DFT results

La$_{5}$CSe$_{4}$ (No. 79) / PBEsol / K$_{0}$: 76 GPa
thallium(I) telluride (Tl$_{2}$Te) (No. 164), biaxial ε$_{∥}$ = +1.5%, (0001) plane / PBEsol (remark: doubtful: it relaxed to a cell whose proportions differ from the given one's by over 8%) / atomic volume: 33.8 Å^3/atom; vs measured: unstrained Tl2Te (C2/c): volume = 32.68 Å³/atom (293 K, diffraction)
AuScO$_{2}$ (No. 166) / SevenNet-l3i5 (machine-learned potential) (remark: without LO-TO splitting) / highest optical phonon frequency at Γ: 596 cm^-1
PdCo$_{4}$Ag (No. 216) / PBEsol+SOC / average DOS within approximately ±0.2 eV of the Fermi level: 1.506 states/eV per atom / maximum local spin moment: 1.782 μ_B / maximum absolute m$_{orb}$ over all atomic sites: 0.101 μ_B